First-principles data

| crystal | symmetry | system | expt. | functional | remark | ε_s |
|---|---|---|---|---|---|---|
| MgCdZnSe3 | Cm | - | - | GGA-PBEsol | doubtful | 9 |
| cubic ZnS | - | uniaxial strain ∥ [001]: +1% | unstrained ZnS (F-43m): static permittivity 8.37 (300 K) | r2SCAN meta-GGA | - | 9 |
| ScGaAl2N4 | Pmm2 | - | - | GAM | - | 11 |
| K2AlF5 | P4/mmm | - | - | r2SCAN meta-GGA | - | 5 |